Computed values

Compound & Symmetry & Functional & Result & experiment \\
\hline
LiSb$_{3}$O$_{8}$ & P2$_{1}$/c, #14 & DD-RSH-CAM with spin-orbit coupling & calculated DD-RSH-CAM E$_{g}$(min. direct) − E$_{g}$(fundamental) 0.00 eV & - \\
MoF3 & R-3c & r2SCAN meta-GGA & average volume per atom 14 Å3/atom & volume = 14.10 Å³/atom (diffraction) \\